Calculated properties

formula	space group	case	method	remark	result	experiment
LuRu2Al	Fm-3m	-	r²SCAN	-	formation energy -0.5 eV per atom	-
LaNi2As2	I4/mmm	-	r²SCAN	-	bulk modulus 93 GPa	-
tetragonal NiCr₂O₄	-	-	r²SCAN+U	-	formation energy -2.0 eV per atom	NiCr2O4 (phase not stated): formation enthalpy = -1374.1 kJ/mol (298 K)
LaRu2Al2	I4/mmm	-	r²SCAN	-	formation energy -0.5 eV per atom	-
CaAu₂Si₂	I4/mmm	-	r²SCAN	-	bulk modulus 104 GPa	-
CsTl₂SbF₆	P1̄	-	r²SCAN+rVV10	-	volume 20 Å³ per atom	-
MnO	P6̄m2	transition: Néel	r²SCAN+U fit to orders, mean field	-	mean-field Néel temperature by the fit to orders 286 K	-
ZnCr2O4	Fd-3m	-	a test of r²SCAN+U's magnetic order (no splitting calculated)	-	mean altermagnetic splitting in HSE06 0.000 eV	-
In3GaBr4	Pmm2	-	DD-r²SCANH with spin-orbit coupling	-	theoretical band gap 1.4 eV	-
Al₅C₃N	P6₃/mmc	-	r²SCAN	-	density 3.08 g/cm³; energy above competing phases 46 meV/atom; cohesive energy 5.55 eV/atom	Al5C3N (P63mc): density = 3.039 g/cm³ (X-ray density, X-ray diffraction)
SiHS	I4₁	-	r²SCAN	-	formation energy -0.4 eV per atom	-
KIn₃Br₄	R3m	-	r²SCAN+rVV10	-	energy above competing phases 31 meV/atom	-
1T-MnSe₂	-	-	r²SCAN+rVV10	-	volume 21 Å³ per atom	MnSe2 (Pa-3): volume = 22.02 Å³/atom (diffraction)
RbF·2H2O	Fmm2	-	r²SCAN	-	magnetic moment 0.0 μB per atom	-
PdBi2	I4/mmm	-	r²SCAN	-	width of the middle 80% of the filled Pd d states 2.78 eV	-
pyrargyrite (Ag3SbS3)	R3c	-	HSE06	-	volume 24 Å³ per atom	volume = 21.94 Å³/atom (diffraction)
Hg₂CoPt₃Se₆	P3̄m1	-	r²SCAN	-	formation energy -0.4 eV per atom	-
K₂OsSbO₆	Imma	-	r²SCAN	-	spin polarisation of a current along its best direction 0.0 %; largest altermagnetic splitting 0.00 eV; mean altermagnetic splitting 0.000 eV; lead of the best altermagnetic order over the best other -0.8 meV per magnetic atom	-
Cs₂CrCl₄	I4₁md	-	PBE	-	largest atomic moment 3.35 μB; magnetisation 0.19 T; lead of parallel spins over the best other order 3 meV per magnetic atom	-
CaCo₂O₄	I4₁/a	-	r²SCAN+U	-	volume 11 Å³ per atom	-
RbBF₄	I4̄2m	-	r²SCAN+rVV10	-	magnetic moment 0.0 μB per atom	-
Ta₄WC₄	I4/m	-	PBE	-	formation energy -0.5 eV per atom	-
Sr₂Eu₂P₂O	I4/mmm	-	r²SCAN+rVV10	the magnetic order is undecided	largest atomic moment 6.57 μB; magnetisation 0.93 T; size of the spin polarisation at Fermi level 80 %; lead of parallel spins over the best other order 0.0 meV per magnetic atom	-
Sc₂ZrCl₄	P2₁/m	anion: Cl	r²SCAN	-	energy of hydrolysis to HCl -2.85 eV per H₂O	-